{"formula": "Na5Ga2", "sg": "R-3m", "xc": "DFT (PBEsol)", "density of states within about 0.2 eV of the Fermi energy [states/eV per atom]": 0.487, "Hill shear modulus [GPa]": 5.68, "E_Hill [GPa]": 15.19, "elastic tensor component C11 [GPa]": 32.15, "elastic tensor component C12 [GPa]": 8.94, "elastic tensor component C13 [GPa]": 4.69}
{"formula": "BaCuAlSi2", "sg": "I-4m2, No. 119", "case": "+0.8% uniaxial strain parallel to [001]", "xc": "N12-SX", "density of states within about 0.2 eV of the Fermi energy [states/eV per atom]": 0.147}
{"formula": "TiTaMnNi", "sg": "F-43m, No. 216", "case": "biaxially strained by +1% in the (001) plane", "xc": "hybrid DFT (HSE06)", "density of states within about 0.2 eV of the Fermi energy [states/eV per atom]": 0.837, "Fermi-surface average of v_F [10⁵ m/s]": 3.386, "strain-induced change in total energy [meV/atom]": 1.535, "⟨σ_∥⟩ (tension positive) [GPa]": 2.289}
{"formula": "CaZnGa3", "sg": "I-4m2", "xc": "AM05", "density of states within about 0.2 eV of the Fermi energy [states/eV per atom]": 0.196}
{"formula": "Sr2MgAlIn2", "sg": "Cm, No. 8", "case": "under uniaxial strain of +2.25% in the [010] direction, other dimensions fixed", "xc": "r2SCAN+D3(BJ)", "density of states within about 0.2 eV of the Fermi energy [states/eV per atom]": 0.381, "strain-induced change in total energy [meV/atom]": 3.825, "σ_uniaxial (tensile > 0) [GPa]": 1.815}
{"formula": "L10 FePt", "sg": "P4/mmm", "case": "+3% uniaxial strain along [100], other dimensions held", "xc": "HSE12s", "density of states within about 0.2 eV of the Fermi energy [states/eV per atom]": 0.325, "spin polarization around the Fermi energy [%]": -43.23, "maximum local spin moment [Bohr magnetons]": 3.653, "strain-induced change in total energy [meV/atom]": 10.08, "σ_uniaxial (tensile > 0) [GPa]": 6.841, "measured": "FePt (P4/mmm): ordered moment = 2.8 μB (for Fe, by neutron diffraction, on a bulk sample)"}
{"formula": "SrPt3In2", "sg": "P6/mmm, No. 191", "xc": "DFT (PBEsol)", "density of states within about 0.2 eV of the Fermi energy [states/eV per atom]": 0.289, "Hill shear modulus [GPa]": 59.54, "E_Hill [GPa]": 153.8, "elastic tensor component C11 [GPa]": 186.0, "elastic tensor component C12 [GPa]": 62.30, "elastic tensor component C13 [GPa]": 93.25}
{"formula": "V5Ir", "sg": "Cmmm", "xc": "DFT (r2SCAN)", "density of states within about 0.2 eV of the Fermi energy [states/eV per atom]": 0.727, "ħω_p (directional average) [eV]": 5.204, "mean ρ_0 × λ over crystal directions [10⁻¹⁶ Ω m²]": 8.887}
{"formula": "HfPdAgSn", "sg": "F-43m, No. 216", "case": "in the unit cell of HfPdAgAl", "xc": "DFT (r2SCAN)", "density of states within about 0.2 eV of the Fermi energy [states/eV per atom]": 0.305, "Fermi-surface average of v_F [10⁵ m/s]": 7.579}
{"formula": "ZrV2Ru3", "sg": "P4/mmm, No. 123", "xc": "hybrid DFT (HSE06)", "density of states within about 0.2 eV of the Fermi energy [states/eV per atom]": 0.442}
{"formula": "BaAgSnSb", "sg": "Cmcm", "xc": "DFT (r2SCAN)", "density of states within about 0.2 eV of the Fermi energy [states/eV per atom]": 0.328}
{"formula": "NbO", "sg": "Pm-3m", "xc": "DFT (PBEsol)", "density of states within about 0.2 eV of the Fermi energy [states/eV per atom]": 0.378, "ħω_p (directional average) [eV]": 5.574, "mean ρ_0 × λ over crystal directions [10⁻¹⁶ Ω m²]": 9.998}
{"formula": "BaAl2Cd2", "sg": "I4/mmm, No. 139", "xc": "DFT (PBEsol)", "density of states within about 0.2 eV of the Fermi energy [states/eV per atom]": 0.421, "Hill shear modulus [GPa]": 22.68, "E_Hill [GPa]": 59.02, "elastic tensor component C11 [GPa]": 84.39, "elastic tensor component C12 [GPa]": 16.80, "elastic tensor component C13 [GPa]": 42.60}
{"formula": "PdNiGe", "sg": "P4/nmm", "case": "+0.5% uniaxial strain along [110]", "xc": "LDA (VWN)", "density of states within about 0.2 eV of the Fermi energy [states/eV per atom]": 0.170}
{"formula": "Ti5Mo", "sg": "Cmmm, No. 65", "xc": "DFT (r2SCAN)", "density of states within about 0.2 eV of the Fermi energy [states/eV per atom]": 1.228}
{"formula": "Rh2IrSb", "sg": "I4/mmm", "case": "on the lattice of Rh2CoSb", "xc": "DFT (PBEsol)", "density of states within about 0.2 eV of the Fermi energy [states/eV per atom]": 1.290, "Fermi-surface average of v_F [10⁵ m/s]": 2.503}
{"formula": "SrNi2In3", "sg": "P6/mmm, No. 191", "xc": "MS0", "density of states within about 0.2 eV of the Fermi energy [states/eV per atom]": 0.685}
{"formula": "Cu2HgSiSeTe3", "sg": "Cm, No. 8", "xc": "DFT (PBEsol)", "density of states within about 0.2 eV of the Fermi energy [states/eV per atom]": 0.033, "Hill shear modulus [GPa]": 23.34, "E_Hill [GPa]": 61.85, "isotropic Poisson ratio (VRH)": 0.325, "polycrystalline longitudinal sound velocity [km s⁻¹]": 3.708, "aggregate shear-wave velocity V_S [km s⁻¹]": 1.889}
{"formula": "RuCoNiAl3", "sg": "P4mm, No. 99", "case": "biaxially strained by -1% in the (110) plane", "xc": "DFT (r2SCAN)", "density of states within about 0.2 eV of the Fermi energy [states/eV per atom]": 0.341, "strain-induced change in total energy [meV/atom]": 3.330, "⟨σ_∥⟩ (tension positive) [GPa]": -4.503}
{"formula": "Zr2RuVN4", "sg": "P3m1, No. 156", "xc": "TPSS", "density of states within about 0.2 eV of the Fermi energy [states/eV per atom]": 0.566}
{"formula": "C15 TiCo2", "sg": "Fd-3m, No. 227", "case": "shear strain of +3.6% between the [001] and [110] directions", "xc": "DFT (r2SCAN)", "density of states within about 0.2 eV of the Fermi energy [states/eV per atom]": 1.340, "strain-induced change in total energy [meV/atom]": 6.459, "shear component of the stress tensor [GPa]": 4.828}
{"formula": "V5Ru", "sg": "Cmmm, No. 65", "case": "+1.5% (100) biaxial strain, out-of-plane dimension fixed", "xc": "SG4", "density of states within about 0.2 eV of the Fermi energy [states/eV per atom]": 1.036, "strain-induced change in total energy [meV/atom]": 8.397, "⟨σ_∥⟩ (tension positive) [GPa]": 6.907}
{"formula": "BaSc2Mg", "sg": "Fm-3m, No. 225", "xc": "vdW-DF3-opt2", "density of states within about 0.2 eV of the Fermi energy [states/eV per atom]": 2.178, "Fermi-surface average of v_F [10⁵ m/s]": 1.583}
{"formula": "CaIrAl4Si2", "sg": "P4/mmm, No. 123", "xc": "HISS+SOC", "density of states within about 0.2 eV of the Fermi energy [states/eV per atom]": 0.152}